Simulation summary

compound	symmetry	system	theory	remark	result	experiment
Ba2Zn3As2O2	I4/mmm	+3% biaxial strain in the (100) plane	PBEsol+D3	-	energy difference ΔE with respect to the unstrained lattice 13.77 meV/atom; mean in-plane stress (negative in compression) 3.744 GPa	-
LiO	P-62m	-	HSE06@PBE	-	calculated minimum direct energy gap 5.210 eV	LiO (P63/mmc): optical gap = 3.0 eV (powder, 295 K, UV/Vis diffuse reflectance)
Sn3N4	I-43d	-	PET-OMAD-S (machine-learned potential)	-	ΔE_f 0.2 eV atom⁻¹	-
HfNb3Mo2C3	P3m1	-	PET-OMat-S (machine-learned potential)	without LO-TO splitting	maximum zone-center phonon frequency (no LO-TO splitting) 629 1/cm	-
Co2InSb	Fm-3m	at p = 4 GPa	PBE	-	DOS within ~0.2 eV of E_F 0.878 states/eV per atom; average Fermi velocity 2.276 10⁵ m/s; near-E_F spin polarization -63.12 %; maximum atom-resolved spin moment 0.739 Bohr magnetons	-
GeSi2O6	C222	at p = 3 GPa	PBEsol	-	calculated bandgap energy 4.7 eV	-
GaB5N3P3	P3m1	at p = 1.5 GPa	rev-vdW-DF2	-	mean atomic volume 10 Å^3/atom	-
ZrTiO4	Cmmm	under uniaxial strain of -0.75% in the [001] direction	PBE	-	energy difference ΔE with respect to the unstrained lattice 0.753 meV/atom; uniaxial stress (+ tensile, − compressive) -2.561 GPa	-
CrAuZn2	P4/mmm	-	r2SCAN+rVV10	not the ground state	DOS within ~0.2 eV of E_F 0.305 states/eV per atom; average Fermi velocity 6.103 10⁵ m/s; near-E_F spin polarization 25.44 %; maximum atom-resolved spin moment 3.641 Bohr magnetons	-
cubic perovskite BaNbO3	Pm-3m	-	TPSS	-	DOS within ~0.2 eV of E_F 0.241 states/eV per atom	-
zinc-blende AlAs	F-43m	-	GFN1-xTB (tight binding)	-	mean atomic volume 22 Å^3/atom	volume = 22.67 Å³/atom (diffraction)
RuNiCo	P3m1	-	PBE	-	DOS within ~0.4 eV of E_F 1.374 states/eV per atom; maximum atom-resolved spin moment 1.506 Bohr magnetons	-
GeSn3O8	C2/m	-	PBE	-	mean atomic volume 12 Å^3/atom	-
GaAlN2	P-6m2	-	PET-OMat-S (machine-learned potential)	-	ΔE_f -0.8 eV atom⁻¹	-
AgPO3	R3m	-	r2SCAN	doubtful	c-axis length 7.872 angstrom	-
Ba2SrSn3O9	P4/mmm	-	PBE	doubtful	c-axis length 12.48 angstrom	-
CsAg2In2As3	P-4m2	+0.75% biaxial strain in the (001) plane	PBEsol	-	calculated bandgap energy 0.0 eV	-
Li5SbO5	C2/m	-	LDA	-	calculated bandgap energy 2.8 eV	-
CaGaGeH	P3m1	biaxial ε_∥ = +1%, (0001) plane	HSE06@PBE	-	calculated minimum direct energy gap 1.145 eV	-
Al2WMo	C2/m	biaxial ε_∥ = -2%, (001) plane	r2SCAN	-	calculated bandgap energy 0.0 eV	-
O3-NaScO2	-	biaxial ε_∥ = +4.5%, (0001) plane	rSCAN	-	calculated minimum direct energy gap 4.919 eV	-
ZrAuPb2	P4/nmm	-	LAK	-	DOS within ~0.2 eV of E_F 0.523 states/eV per atom	-
L12 Fe3Ni	-	under uniaxial strain of +1% in the [001] direction	PBEsol	-	mean atomic volume 11 Å^3/atom	-
Ge2ZrHfO6	P4/mmm	-	r2SCAN	-	ΔE_f -2.3 eV atom⁻¹	-
WMoTe4	P-6m2	-	PBE0@PBE	-	calculated bandgap energy 1.8 eV	-
YSc2N3	P-3m1	-	PBEsol	-	mean atomic volume 12 Å^3/atom	-
CdMg3SeTe3	Pmm2	-	PBEsol	-	CBM effective mass 0.16 mₑ	-
ScAlO3	R32	-	r2SCAN	without LO-TO splitting	maximum zone-center phonon frequency (no LO-TO splitting) 695 1/cm	-
zinc-blende ZnSe	F-43m	biaxial ε_∥ = +1%, (111) plane	PBE	doubtful	ε(0) 11	unstrained ZnSe (cubic, F-43m): static permittivity = 9.1 (300 K)
rutile GeO2	P42/mnm	+1.6% biaxial strain in the (001) plane	MACE-MPA-0 (machine-learned potential)	-	mean atomic volume 10 Å^3/atom	unstrained GeO2 (P42/mnm): volume = 9.22 Å³/atom (diffraction)
ScSbSeTe2	-	2D sheet	r2SCAN	doubtful	EA 4.7 eV	-
Heusler Ni2MnSn	Fm-3m	-	PBEsol	-	net spin moment 1.0 Bohr magnetons per atom	saturation moment per atom = 1.01 μB (Heusler, 10 K)